Simulation summary

Calculations on rhombohedral PbMo6Se8 (space group R-3) with a Pourbaix diagram (r2SCAN, with tabulated energies of ions and oxides) yield a share of its atoms other than O and H that dissolve or leave as gas at pH 0 and 0 V of 20 %, a volume of the solids with oxygen that it turns into at pH 0 and 0 V, over its own of 0.0 and a driving force to decompose in water at pH 0 and 0 V of 0.26 eV per atom.